Relaxed structures from a DFT study of interstitial Ta in Bi2Se3 (R-3m)

They can include metastable forms and reference structures, such as a clean host or a free molecule. Learned potentials proposed many of the starting structures, and made any amorphous part.

A periodic cell (Bi20Se30Ta, charge +3, atomic moments summing to 1.4 μB), relaxed in r2SCAN+rVV10:
51
Lattice="-10.3616 3.5894 0 -4.1447 -4.7858 -9.76 -6.217 -5.9823 9.76" pbc="T T T"
Bi -12.489 -2.417 -7.854
Bi -8.389 -2.278 -7.84
Se -6.045 -3.441 -6.366
Se -10.384 -3.515 -6.269
Se -12.564 0.156 -6.337
Se -14.463 -3.614 -6.243
Ta -4.152 -2.375 -4.891
Se -16.61 -4.738 -3.564
Se -12.446 -4.731 -3.535
Se -8.314 -4.74 -3.549
Se -10.294 -1.258 -3.505
Se -6.083 -1.314 -3.427
Se -14.449 -0.988 -3.447
Bi -18.682 -5.978 -2.034
Bi -10.403 -5.975 -2.014
Bi -14.552 -5.897 -2.012
Bi -6.308 -5.927 -2.03
Bi -8.298 -2.457 -1.87
Bi -12.314 -2.39 -1.944
Bi -10.257 1.12 -1.942
Bi -4.147 -2.348 -1.508
Se -12.484 -7.155 -0.117
Se -8.215 -7.093 -0.125
Se -10.371 -3.585 -0.083
Se -16.549 -7.181 -0.006
Se -8.31 0.043 -0.008
Se -14.494 -3.558 0.071
Se -6.288 -3.641 0.111
Se -12.373 0.014 0.104
Se -4.117 0.094 0.097
Bi -10.348 -8.383 1.49
Bi -12.545 -4.755 1.928
Bi -16.564 -4.683 1.859
Bi -1.987 -1.246 1.949
Bi -8.189 -4.8 2.016
Bi -14.455 -1.166 2
Bi -10.304 -1.245 1.997
Bi -6.177 -1.16 2.012
Se -10.415 -6.154 3.437
Se -6.185 -5.987 3.536
Se -14.568 -5.887 3.489
Se -12.412 -2.411 3.519
Se -8.243 -2.401 3.548
Se -4.101 -2.322 3.524
Se -6.247 -3.62 6.216
Se -10.398 -3.528 6.227
Se -14.475 -3.629 6.251
Se -8.458 -7.288 6.353
Bi -12.373 -4.719 7.842
Bi -8.364 -4.701 7.792
Se -16.593 -2.448 9.643

A periodic cell (Bi20Se30Ta, charge +1), relaxed in r2SCAN+rVV10:
51
Lattice="-10.3616 3.5894 0 -4.1447 -4.7858 -9.76 -6.217 -5.9823 9.76" pbc="T T T"
Bi -12.45 -2.404 -7.827
Bi -8.385 -2.312 -7.836
Se -6.022 -3.489 -6.382
Se -14.47 -3.594 -6.263
Se -10.359 -3.541 -6.253
Se -12.51 0.179 -6.231
Ta -4.122 -2.388 -4.87
Se -16.563 -4.754 -3.539
Se -12.423 -4.764 -3.515
Se -8.287 -4.762 -3.519
Se -6.12 -1.399 -3.543
Se -10.289 -1.267 -3.508
Se -14.398 -1.016 -3.52
Bi -18.653 -5.996 -2.034
Bi -10.378 -5.996 -1.998
Bi -14.539 -5.94 -2.002
Bi -6.268 -5.921 -1.998
Bi -12.316 -2.399 -1.956
Bi -8.262 -2.439 -1.856
Bi -10.254 1.105 -1.926
Bi -4.208 -2.39 -1.57
Se -12.444 -7.201 -0.083
Se -8.173 -7.077 -0.128
Se -10.376 -3.582 -0.064
Se -16.536 -7.236 -0.02
Se -14.472 -3.595 0.05
Se -8.328 0.057 0.008
Se -6.321 -3.672 0.124
Se -12.409 0.013 0.067
Se -4.154 0.05 0.097
Bi -10.296 -8.377 1.559
Bi -16.608 -4.749 1.852
Bi -1.997 -1.25 1.917
Bi -12.554 -4.783 1.952
Bi -8.233 -4.838 1.995
Bi -14.486 -1.191 1.987
Bi -10.326 -1.239 1.994
Bi -6.204 -1.182 2.047
Se -10.46 -6.176 3.5
Se -6.208 -6.006 3.505
Se -14.572 -5.906 3.508
Se -12.44 -2.421 3.507
Se -8.3 -2.42 3.541
Se -4.112 -2.351 3.508
Se -8.455 -7.271 6.332
Se -14.498 -3.626 6.254
Se -10.402 -3.588 6.253
Se -6.248 -3.641 6.25
Bi -12.417 -4.778 7.82
Bi -8.371 -4.732 7.834
Se -16.57 -2.445 9.669

A periodic cell (Bi20Se30Ta, charge +5), relaxed in r2SCAN+rVV10:
51
Lattice="-10.3616 3.5894 0 -4.1447 -4.7858 -9.76 -6.217 -5.9823 9.76" pbc="T T T"
Bi -12.506 -2.501 -7.88
Bi -8.424 -2.286 -7.86
Se -6.005 -3.445 -6.357
Se -10.393 -3.529 -6.28
Se -12.623 0.143 -6.333
Se -14.464 -3.651 -6.23
Ta -4.144 -2.39 -4.886
Se -16.637 -4.761 -3.573
Se -8.323 -4.764 -3.567
Se -12.439 -4.735 -3.547
Se -10.297 -1.261 -3.494
Se -14.466 -0.978 -3.451
Se -6.02 -1.342 -3.433
Bi -18.708 -5.992 -2.035
Bi -10.426 -6.003 -2.045
Bi -6.347 -5.973 -2.047
Bi -14.561 -5.897 -2.039
Bi -8.32 -2.513 -1.879
Bi -12.293 -2.428 -1.925
Bi -10.221 1.088 -1.908
Bi -4.13 -2.391 -1.44
Se -12.493 -7.174 -0.136
Se -8.201 -7.119 -0.123
Se -10.365 -3.603 -0.102
Se -10.386 3.525 -0.089
Se -16.551 -7.21 -0.023
Se -8.309 0.029 0.016
Se -14.496 -3.578 0.095
Se -6.296 -3.65 0.116
Se -12.366 -0.007 0.13
Se -4.112 0.063 0.082
Bi -10.365 -8.38 1.431
Bi -12.569 -4.753 1.916
Bi -16.542 -4.668 1.878
Bi -8.149 -4.793 2.037
Bi -10.299 -1.283 2.031
Bi -1.985 -1.296 1.965
Bi -14.435 -1.177 2.038
Bi -6.153 -1.187 2.027
Se -10.392 -6.201 3.444
Se -14.562 -5.92 3.488
Se -12.421 -2.445 3.538
Se -6.176 -6.005 3.561
Se -8.223 -2.418 3.566
Se -4.088 -2.341 3.554
Se -6.266 -3.641 6.197
Se -10.398 -3.529 6.223
Se -8.493 -7.325 6.348
Se -14.467 -3.652 6.274
Bi -8.37 -4.689 7.785
Bi -12.355 -4.679 7.875

A periodic cell (Bi20Se30Ta, charge +2, atomic moments summing to 0.8 μB), relaxed in r2SCAN+rVV10:
51
Lattice="-10.3616 3.5894 0 -4.1447 -4.7858 -9.76 -6.217 -5.9823 9.76" pbc="T T T"
Bi -12.479 -2.401 -7.857
Bi -8.381 -2.286 -7.848
Se -6.052 -3.458 -6.364
Se -14.461 -3.6 -6.257
Se -10.372 -3.508 -6.282
Se -12.515 0.144 -6.274
Ta -4.145 -2.377 -4.892
Se -16.588 -4.744 -3.543
Se -12.426 -4.734 -3.525
Se -8.289 -4.741 -3.532
Se -6.129 -1.303 -3.494
Se -10.299 -1.248 -3.503
Se -14.438 -0.997 -3.471
Bi -18.673 -5.982 -2.029
Bi -10.39 -5.972 -2.005
Bi -14.539 -5.908 -2.007
Bi -6.293 -5.929 -2.012
Bi -12.316 -2.385 -1.944
Bi -8.287 -2.438 -1.872
Bi -10.265 1.128 -1.931
Bi -4.175 -2.337 -1.557
Se -12.444 -7.167 -0.098
Se -8.202 -7.093 -0.122
Se -10.377 -3.568 -0.079
Se -16.537 -7.197 -0.018
Se -8.322 0.057 0.003
Se -14.486 -3.573 0.065
Se -6.3 -3.64 0.108
Se -12.416 0.026 0.086
Se -4.121 0.083 0.088
Bi -10.323 -8.393 1.54
Bi -12.545 -4.756 1.928
Bi -16.577 -4.699 1.859
Bi -1.996 -1.244 1.94
Bi -8.206 -4.8 2
Bi -14.47 -1.168 1.99
Bi -10.319 -1.232 1.992
Bi -6.185 -1.157 2.01
Se -10.426 -6.144 3.457
Se -6.21 -5.988 3.52
Se -14.563 -5.894 3.484
Se -12.432 -2.407 3.508
Se -8.269 -2.396 3.527
Se -4.112 -2.33 3.51
Se -6.237 -3.613 6.233
Se -10.397 -3.541 6.241
Se -14.488 -3.635 6.265
Se -8.45 -7.272 6.354
Bi -12.381 -4.738 7.842
Bi -8.355 -4.702 7.802
Se -16.59 -2.439 9.654

A periodic cell (Bi20Se30Ta, charge +2, atomic moments summing to 2.1 μB), relaxed in r2SCAN+rVV10:
51
Lattice="-10.3616 3.5894 0 -4.1447 -4.7858 -9.76 -6.217 -5.9823 9.76" pbc="T T T"
Bi -12.478 -2.411 -7.857
Bi -8.379 -2.285 -7.85
Se -6.061 -3.45 -6.372
Se -10.377 -3.512 -6.28
Se -12.542 0.156 -6.315
Se -14.456 -3.591 -6.241
Ta -4.142 -2.374 -4.888
Se -16.616 -4.732 -3.555
Se -12.433 -4.735 -3.532
Se -8.304 -4.736 -3.537
Se -6.103 -1.314 -3.46
Se -10.3 -1.247 -3.502
Se -14.444 -1.011 -3.449
Bi -18.679 -5.976 -2.022
Bi -10.404 -5.965 -2.009
Bi -14.546 -5.905 -2.023
Bi -6.295 -5.931 -2.025
Bi -12.321 -2.376 -1.938
Bi -8.294 -2.448 -1.866
Bi -10.265 1.127 -1.927
Bi -4.14 -2.371 -1.546
Se -12.488 -7.148 -0.118
Se -8.21 -7.101 -0.124
Se -10.369 -3.569 -0.059
Se -16.539 -7.188 -0.027
Se -14.492 -3.573 0.044
Se -8.321 0.049 0.012
Se -6.29 -3.629 0.109
Se -12.372 0.007 0.103
Se -4.12 0.081 0.088
Bi -10.358 -8.36 1.529
Bi -12.54 -4.765 1.923
Bi -16.566 -4.693 1.853
Bi -8.205 -4.798 2.01
Bi -14.457 -1.176 1.994
Bi -10.313 -1.236 2.007
Bi -6.182 -1.164 2.007
Bi -1.992 -1.228 1.971
Se -10.418 -6.13 3.433
Se -6.196 -5.994 3.523
Se -14.56 -5.896 3.487
Se -12.426 -2.406 3.517
Se -8.244 -2.409 3.541
Se -4.115 -2.337 3.516
Se -6.238 -3.607 6.228
Se -10.404 -3.549 6.226
Se -14.483 -3.629 6.264
Se -8.438 -7.278 6.355
Bi -12.382 -4.728 7.843
Bi -8.36 -4.716 7.774
Se -16.595 -2.436 9.656

A periodic cell (Bi20Se30Ta, charge +4, atomic moments summing to 0.7 μB), relaxed in r2SCAN+rVV10:
51
Lattice="-10.3616 3.5894 0 -4.1447 -4.7858 -9.76 -6.217 -5.9823 9.76" pbc="T T T"
Bi -12.493 -2.454 -7.854
Bi -8.42 -2.271 -7.867
Se -6.005 -3.432 -6.374
Se -12.611 0.166 -6.372
Se -10.385 -3.521 -6.276
Se -14.471 -3.622 -6.241
Ta -4.146 -2.375 -4.89
Se -16.63 -4.735 -3.575
Se -8.321 -4.739 -3.558
Se -12.445 -4.723 -3.547
Se -10.289 -1.241 -3.497
Se -6.034 -1.325 -3.4
Se -14.441 -0.982 -3.443
Bi -18.694 -5.967 -2.038
Bi -10.411 -5.97 -2.034
Bi -14.56 -5.879 -2.031
Bi -6.319 -5.936 -2.044
Bi -8.312 -2.479 -1.86
Bi -12.299 -2.403 -1.946
Bi -10.225 1.111 -1.913
Bi -4.132 -2.385 -1.463
Se -12.509 -7.146 -0.137
Se -8.203 -7.087 -0.133
Se -10.368 -3.591 -0.082
Se -16.55 -7.182 -0.011
Se -8.31 0.043 -0.004
Se -14.494 -3.551 0.069
Se -6.296 -3.644 0.118
Se -12.35 0.006 0.123
Se -4.125 0.082 0.079
Bi -10.362 -8.344 1.446
Bi -16.549 -4.662 1.849
Bi -12.561 -4.74 1.933
Bi -1.988 -1.271 1.939
Bi -8.178 -4.792 2.029
Bi -10.297 -1.261 2.016
Bi -14.448 -1.173 2.019
Bi -6.167 -1.173 2.021
Se -10.421 -6.159 3.43
Se -6.177 -5.991 3.544
Se -14.571 -5.902 3.482
Se -12.413 -2.417 3.532
Se -4.091 -2.324 3.532
Se -8.228 -2.405 3.56
Se -6.262 -3.62 6.21
Se -10.391 -3.518 6.226
Se -14.475 -3.62 6.259
Se -8.494 -7.298 6.359
Bi -12.369 -4.686 7.84
Bi -8.367 -4.676 7.804
Se -16.59 -2.436 9.665

A periodic cell (Bi38Se57Ta, charge +5), relaxed in r2SCAN+rVV10:
96
Lattice="-4.1447 9.5717 -9.76 -14.5063 3.5894 0 -4.1447 11.9646 9.76" pbc="T T T"
Bi -12.442 11.899 -7.825
Bi -16.606 11.952 -7.826
Bi -6.174 8.388 -7.717
Bi -8.28 11.98 -7.728
Se -14.518 10.762 -6.282
Se -12.435 14.305 -6.314
Se -16.563 14.361 -6.313
Se -8.331 14.415 -6.288
Se -4.107 7.152 -6.228
Se -10.357 10.774 -6.23
Se -6.171 10.803 -6.237
Se -10.409 5.947 -3.522
Se -6.22 5.976 -3.529
Se -16.567 9.578 -3.476
Se -12.475 9.598 -3.529
Se -8.308 9.573 -3.543
Se -4.125 9.552 -3.533
Se -14.563 13.213 -3.486
Se -10.371 13.229 -3.505
Se -6.213 13.186 -3.536
Se -8.24 16.739 -3.454
Se -16.583 16.751 -3.485
Se -12.432 17.005 -3.392
Bi -8.3 4.772 -2.031
Bi -10.405 8.362 -2.043
Bi -6.234 8.361 -2.03
Bi -16.622 11.955 -1.954
Bi -12.457 12.011 -2.02
Bi -8.306 11.98 -2.034
Bi -18.694 15.537 -2.017
Bi -12.444 4.784 -1.894
Bi -4.136 4.851 -1.933
Bi -14.48 8.384 -1.931
Bi -10.216 15.547 -1.855
Bi -6.192 15.531 -1.927
Bi -14.611 15.552 -1.923
Bi -16.621 19.091 -1.869
Bi -8.164 19.088 -1.855
Bi -12.38 19.158 -1.395
Se -8.3 7.11 -0.111
Se -10.43 10.804 -0.113
Se -6.186 10.814 -0.064
Se -2.088 3.549 -0.05
Se -6.217 3.59 0.001
Se -12.409 7.191 0
Se -4.173 7.219 -0.006
Se -14.464 10.759 0.034
Se -16.606 14.392 -0.007
Se -12.41 14.353 0.039
Se -8.312 14.363 -0.037
Se -18.625 17.912 0.008
Se -20.767 21.544 -0.032
Se -16.55 21.496 0.008
Se -8.315 21.523 0.001
Se -10.347 3.63 0.052
Se -14.538 17.901 0.066
Se -10.294 17.91 0.114
Se -12.424 21.606 0.113
Bi -8.341 9.556 1.396
Bi -10.366 5.866 1.859
Bi -6.292 5.889 1.877
Bi -14.498 5.984 1.895
Bi -16.634 9.603 1.908
Bi -12.559 9.625 1.858
Bi -4.104 9.624 1.873
Bi -14.533 13.186 1.928
Bi -10.508 13.168 1.854
Bi -6.11 13.165 1.924
Bi -12.419 16.735 2.037
Bi -8.265 16.706 2.021
Bi -16.535 16.766 2.017
Bi -18.607 20.351 1.955
Bi -14.49 20.351 2.033
Se -14.531 8.402 3.426
Se -10.146 8.502 3.447
Se -6.433 8.489 3.386
Se -8.288 11.711 3.39
Se -16.618 11.97 3.448
Se -12.485 11.976 3.454
Se -14.512 15.529 3.538
Se -10.353 15.487 3.505
Se -6.158 15.503 3.487
Se -18.645 15.554 3.488
Se -12.415 19.142 3.546
Se -16.601 19.16 3.534
Ta -8.292 9.575 4.88
Se -6.43 10.638 6.314
Se -14.466 10.763 6.314
Se -16.554 14.33 6.337
Se -12.393 14.301 6.291
Se -8.29 14.41 6.314
Se -18.667 17.942 6.314
Se -10.148 10.655 6.383
Bi -14.452 13.127 7.854
Bi -10.287 13.256 7.885
Bi -6.215 13.277 7.901

A periodic cell (Bi38Se57Ta, charge +2, atomic moments summing to 2.1 μB), relaxed in r2SCAN+rVV10:
96
Lattice="-4.1447 9.5717 -9.76 -14.5063 3.5894 0 -4.1447 11.9646 9.76" pbc="T T T"
Bi -6.198 8.384 -7.768
Bi -12.443 11.917 -7.844
Bi -16.599 11.957 -7.839
Bi -8.29 11.982 -7.775
Se -4.122 7.164 -6.26
Se -14.513 10.755 -6.295
Se -10.362 10.777 -6.257
Se -6.19 10.798 -6.267
Se -12.433 14.323 -6.304
Se -16.573 14.365 -6.312
Se -8.31 14.409 -6.285
Se -10.39 5.954 -3.493
Se -6.218 5.975 -3.504
Se -16.573 9.586 -3.464
Se -12.458 9.588 -3.5
Se -8.297 9.579 -3.508
Se -4.12 9.563 -3.505
Se -14.539 13.203 -3.479
Se -10.373 13.21 -3.488
Se -6.204 13.187 -3.507
Se -8.258 16.738 -3.463
Se -16.57 16.757 -3.503
Se -12.436 16.881 -3.435
Bi -8.29 4.769 -1.986
Bi -10.382 8.368 -1.992
Bi -6.214 8.371 -1.985
Bi -12.446 11.998 -1.974
Bi -8.293 11.986 -1.988
Bi -18.657 15.55 -1.983
Bi -12.442 4.785 -1.897
Bi -4.138 4.835 -1.916
Bi -14.487 8.384 -1.92
Bi -16.588 11.969 -1.932
Bi -6.193 15.547 -1.912
Bi -14.564 15.575 -1.93
Bi -10.274 15.565 -1.885
Bi -16.592 19.096 -1.89
Bi -8.238 19.104 -1.9
Bi -12.411 19.158 -1.606
Se -8.294 7.13 -0.081
Se -10.402 10.79 -0.075
Se -6.194 10.798 -0.072
Se -10.345 3.613 0.029
Se -6.218 3.589 0
Se -2.09 3.568 -0.029
Se -12.416 7.191 0
Se -4.165 7.206 -0.002
Se -14.476 10.763 0.013
Se -16.6 14.386 0.003
Se -12.413 14.352 0.018
Se -8.311 14.365 -0.018
Se -18.631 17.919 -0.002
Se -20.755 21.542 -0.013
Se -16.56 21.51 0.002
Se -8.309 21.526 0
Se -14.531 17.918 0.072
Se -10.323 17.926 0.075
Se -12.431 21.585 0.081
Bi -8.314 9.558 1.606
Bi -10.349 5.922 1.895
Bi -6.273 5.938 1.906
Bi -14.501 5.984 1.897
Bi -16.611 9.585 1.905
Bi -12.487 9.613 1.902
Bi -4.133 9.62 1.889
Bi -6.161 13.14 1.929
Bi -14.531 13.17 1.912
Bi -10.451 13.152 1.886
Bi -18.642 20.336 1.933
Bi -12.434 16.733 1.986
Bi -8.28 16.718 1.974
Bi -16.575 16.755 1.983
Bi -14.511 20.345 1.986
Se -14.518 8.39 3.441
Se -10.258 8.429 3.443
Se -8.287 11.834 3.435
Se -16.607 11.967 3.441
Se -6.323 8.442 3.45
Se -12.467 11.98 3.464
Se -18.662 15.549 3.503
Se -14.521 15.529 3.506
Se -10.354 15.508 3.488
Se -6.187 15.513 3.478
Se -12.427 19.137 3.509
Se -16.605 19.153 3.507
Ta -8.29 9.571 4.88
Se -10.257 10.701 6.309
Se -6.322 10.714 6.318
Se -14.479 10.768 6.319
Se -16.569 14.344 6.319
Se -12.414 14.307 6.286
Se -8.292 14.393 6.303
Se -18.657 17.942 6.312
Bi -14.476 13.15 7.855
Bi -10.307 13.206 7.854
Bi -6.231 13.223 7.864

A periodic cell (Bi38Se57Ta, charge +3, atomic moments summing to 1.4 μB), relaxed in r2SCAN+rVV10:
96
Lattice="-4.1447 9.5717 -9.76 -14.5063 3.5894 0 -4.1447 11.9646 9.76" pbc="T T T"
Bi -12.438 11.92 -7.832
Bi -16.589 11.956 -7.834
Bi -6.182 8.389 -7.733
Bi -8.281 11.992 -7.744
Se -14.513 10.759 -6.275
Se -12.442 14.325 -6.287
Se -16.56 14.368 -6.302
Se -8.324 14.423 -6.262
Se -4.11 7.156 -6.232
Se -10.368 10.791 -6.221
Se -6.179 10.806 -6.235
Se -10.404 5.944 -3.526
Se -6.215 5.96 -3.539
Se -16.575 9.582 -3.484
Se -12.474 9.595 -3.528
Se -8.3 9.57 -3.549
Se -4.123 9.559 -3.546
Se -14.552 13.218 -3.508
Se -10.376 13.222 -3.516
Se -6.208 13.185 -3.55
Se -8.255 16.737 -3.471
Se -16.562 16.766 -3.526
Se -12.428 16.956 -3.392
Bi -8.303 4.759 -2.016
Bi -10.402 8.36 -2.028
Bi -6.225 8.358 -2.023
Bi -16.611 11.969 -1.95
Bi -12.466 12.007 -2.001
Bi -8.3 11.977 -2.026
Bi -18.67 15.547 -2.02
Bi -12.457 4.773 -1.904
Bi -4.144 4.831 -1.93
Bi -14.5 8.381 -1.925
Bi -10.251 15.546 -1.873
Bi -6.194 15.527 -1.925
Bi -14.581 15.58 -1.947
Bi -16.602 19.088 -1.883
Bi -8.222 19.083 -1.877
Bi -12.407 19.153 -1.445
Se -8.291 7.111 -0.118
Se -10.42 10.807 -0.116
Se -6.17 10.809 -0.111
Se -10.35 3.609 0.024
Se -6.219 3.589 -0.001
Se -2.089 3.57 -0.025
Se -12.415 7.191 -0.009
Se -4.165 7.209 -0.007
Se -14.486 10.771 0.015
Se -16.6 14.388 -0.001
Se -12.426 14.361 0.031
Se -8.3 14.355 -0.032
Se -18.635 17.917 0.001
Se -20.748 21.531 -0.015
Se -16.562 21.506 0.006
Se -8.313 21.524 0.009
Se -14.557 17.907 0.11
Se -10.308 17.907 0.116
Se -12.437 21.604 0.118
Bi -8.32 9.564 1.444
Bi -10.342 5.9 1.877
Bi -6.274 5.918 1.9
Bi -14.488 5.995 1.902
Bi -16.614 9.608 1.92
Bi -12.506 9.63 1.878
Bi -4.125 9.627 1.882
Bi -6.146 13.135 1.947
Bi -14.532 13.188 1.923
Bi -10.475 13.168 1.873
Bi -12.427 16.738 2.027
Bi -8.261 16.708 2.002
Bi -16.563 16.759 2.017
Bi -18.623 20.336 1.95
Bi -14.502 20.357 2.023
Se -10.185 8.481 3.387
Se -6.395 8.472 3.387
Se -8.3 11.758 3.392
Se -14.508 8.408 3.451
Se -16.621 11.982 3.467
Se -12.472 11.978 3.47
Se -18.67 15.539 3.524
Se -14.521 15.53 3.548
Se -10.351 15.493 3.517
Se -6.175 15.497 3.509
Se -16.605 19.156 3.545
Se -12.428 19.145 3.551
Ta -8.292 9.57 4.879
Se -14.466 10.751 6.293
Se -16.581 14.325 6.309
Se -12.404 14.291 6.263
Se -8.284 14.39 6.285
Se -18.674 17.935 6.301
Se -10.188 10.671 6.371
Se -6.397 10.66 6.372
Bi -14.476 13.124 7.841
Bi -10.308 13.227 7.859
Bi -6.241 13.243 7.882

A periodic cell (Bi38Se57Ta, charge +5), relaxed in r2SCAN+rVV10:
96
Lattice="-4.1447 9.5717 -9.76 -14.5063 3.5894 0 -4.1447 11.9646 9.76" pbc="T T T"
Bi -12.44 11.903 -7.81
Bi -16.598 11.953 -7.811
Bi -6.175 8.389 -7.709
Bi -8.275 11.976 -7.718
Se -14.518 10.76 -6.254
Se -12.445 14.311 -6.287
Se -16.56 14.361 -6.288
Se -8.339 14.409 -6.262
Se -4.114 7.152 -6.208
Se -10.363 10.784 -6.201
Se -6.178 10.8 -6.215
Se -6.217 5.968 -3.558
Se -8.3 9.567 -3.571
Se -4.129 9.55 -3.561
Se -6.212 13.178 -3.568
Se -10.402 5.95 -3.544
Se -16.566 9.58 -3.504
Se -12.466 9.599 -3.55
Se -14.549 13.213 -3.51
Se -10.369 13.224 -3.526
Se -8.243 16.739 -3.476
Se -16.583 16.754 -3.513
Se -12.44 16.978 -3.428
Bi -8.305 4.775 -2.041
Bi -4.138 4.848 -1.951
Bi -10.405 8.361 -2.05
Bi -6.237 8.352 -2.041
Bi -16.631 11.958 -1.975
Bi -12.459 12.005 -2.024
Bi -8.307 11.969 -2.049
Bi -18.695 15.534 -2.038
Bi -12.455 4.779 -1.915
Bi -14.487 8.385 -1.946
Bi -10.216 15.54 -1.86
Bi -6.193 15.523 -1.949
Bi -14.615 15.561 -1.939
Bi -16.617 19.086 -1.865
Bi -8.166 19.082 -1.851
Bi -12.399 19.148 -1.407
Se -8.294 7.118 -0.101
Se -10.416 10.803 -0.102
Se -6.178 10.81 -0.084
Se -10.351 3.622 0.045
Se -6.217 3.59 0.001
Se -2.084 3.558 -0.043
Se -12.414 7.19 -0.005
Se -4.166 7.216 -0.003
Se -14.477 10.765 0.035
Se -16.593 14.389 -0.005
Se -12.42 14.355 0.047
Se -8.302 14.361 -0.046
Se -18.637 17.916 0.006
Se -20.753 21.538 -0.033
Se -16.557 21.499 0.005
Se -8.311 21.524 0.007
Se -14.545 17.905 0.086
Se -10.307 17.911 0.104
Se -12.43 21.597 0.104
Bi -8.323 9.567 1.408
Bi -10.362 5.859 1.856
Bi -6.287 5.889 1.888
Bi -14.488 5.988 1.916
Bi -16.631 9.618 1.939
Bi -12.559 9.631 1.854
Bi -4.106 9.63 1.867
Bi -14.531 13.193 1.95
Bi -10.509 13.175 1.86
Bi -6.107 13.155 1.939
Bi -8.264 16.711 2.026
Bi -16.535 16.769 2.038
Bi -18.599 20.347 1.977
Bi -14.487 20.362 2.044
Bi -12.416 16.746 2.052
Se -6.402 8.478 3.423
Se -8.284 11.738 3.43
Se -14.525 8.408 3.458
Se -10.148 8.505 3.45
Se -16.632 11.984 3.48
Se -12.48 11.975 3.476
Se -10.354 15.49 3.527
Se -6.173 15.501 3.511
Se -18.647 15.55 3.515
Se -14.512 15.537 3.57
Se -12.423 19.148 3.573
Se -16.596 19.163 3.562
Ta -8.291 9.574 4.88
Se -6.431 10.637 6.313
Se -14.452 10.749 6.281
Se -10.177 10.666 6.34
Se -16.561 14.324 6.305
Se -12.386 14.306 6.265
Se -8.279 14.404 6.288
Se -18.67 17.942 6.288
Bi -14.454 13.114 7.824
Bi -10.292 13.257 7.875
Bi -6.219 13.283 7.906

A periodic cell (Bi38Se57Ta, charge +4, atomic moments summing to 0.7 μB), relaxed in r2SCAN+rVV10:
96
Lattice="-4.1447 9.5717 -9.76 -14.5063 3.5894 0 -4.1447 11.9646 9.76" pbc="T T T"
Bi -12.437 11.909 -7.814
Bi -16.597 11.952 -7.81
Bi -6.181 8.384 -7.72
Bi -8.283 11.979 -7.729
Se -14.518 10.756 -6.259
Se -12.452 14.318 -6.28
Se -16.558 14.366 -6.29
Se -8.331 14.408 -6.255
Se -4.116 7.15 -6.215
Se -10.365 10.786 -6.204
Se -6.182 10.8 -6.223
Se -6.215 5.966 -3.556
Se -8.299 9.571 -3.568
Se -4.123 9.557 -3.565
Se -6.207 13.185 -3.57
Se -10.399 5.951 -3.537
Se -16.567 9.586 -3.501
Se -12.464 9.601 -3.545
Se -14.545 13.222 -3.514
Se -10.372 13.224 -3.533
Se -8.242 16.741 -3.476
Se -16.561 16.77 -3.531
Se -12.428 16.947 -3.417
Bi -8.297 4.774 -2.031
Bi -10.399 8.367 -2.04
Bi -6.229 8.36 -2.038
Bi -16.624 11.974 -1.975
Bi -12.457 12.014 -2.019
Bi -8.3 11.978 -2.045
Bi -18.673 15.549 -2.039
Bi -12.453 4.778 -1.918
Bi -4.141 4.844 -1.947
Bi -14.489 8.387 -1.95
Bi -10.236 15.544 -1.88
Bi -6.188 15.521 -1.943
Bi -14.588 15.582 -1.945
Bi -16.6 19.085 -1.87
Bi -8.18 19.078 -1.851
Bi -12.415 19.137 -1.436
Se -8.288 7.123 -0.103
Se -10.413 10.81 -0.107
Se -6.167 10.815 -0.117
Se -10.352 3.621 0.04
Se -6.217 3.59 -0.001
Se -2.084 3.56 -0.04
Se -12.415 7.191 -0.009
Se -4.165 7.21 -0.01
Se -14.479 10.766 0.029
Se -16.601 14.392 -0.002
Se -12.425 14.36 0.039
Se -8.297 14.357 -0.039
Se -18.63 17.913 0.002
Se -20.752 21.538 -0.028
Se -16.558 21.506 0.01
Se -8.31 21.525 0.009
Se -14.556 17.902 0.117
Se -10.311 17.905 0.107
Se -12.436 21.593 0.104
Bi -8.308 9.58 1.436
Bi -10.353 5.871 1.854
Bi -6.283 5.902 1.909
Bi -14.49 5.989 1.918
Bi -16.632 9.619 1.94
Bi -12.546 9.637 1.851
Bi -4.124 9.632 1.87
Bi -6.135 13.135 1.944
Bi -14.536 13.196 1.941
Bi -10.488 13.17 1.881
Bi -12.424 16.738 2.046
Bi -8.266 16.701 2.019
Bi -16.556 16.757 2.036
Bi -18.606 20.333 1.975
Bi -14.495 20.354 2.04
Se -10.151 8.506 3.425
Se -6.388 8.468 3.407
Se -8.295 11.769 3.418
Se -14.518 8.411 3.455
Se -16.635 11.985 3.478
Se -12.483 11.974 3.476
Se -18.668 15.536 3.53
Se -10.352 15.492 3.533
Se -6.178 15.494 3.514
Se -14.518 15.531 3.569
Se -12.425 19.145 3.57
Se -16.602 19.158 3.565
Ta -8.291 9.571 4.879
Se -6.429 10.638 6.336
Se -14.45 10.749 6.281
Se -16.567 14.321 6.306
Se -12.394 14.308 6.256
Se -8.273 14.398 6.279
Se -18.673 17.939 6.289
Se -10.191 10.675 6.353
Bi -14.454 13.113 7.822
Bi -10.296 13.242 7.85
Bi -6.228 13.273 7.904
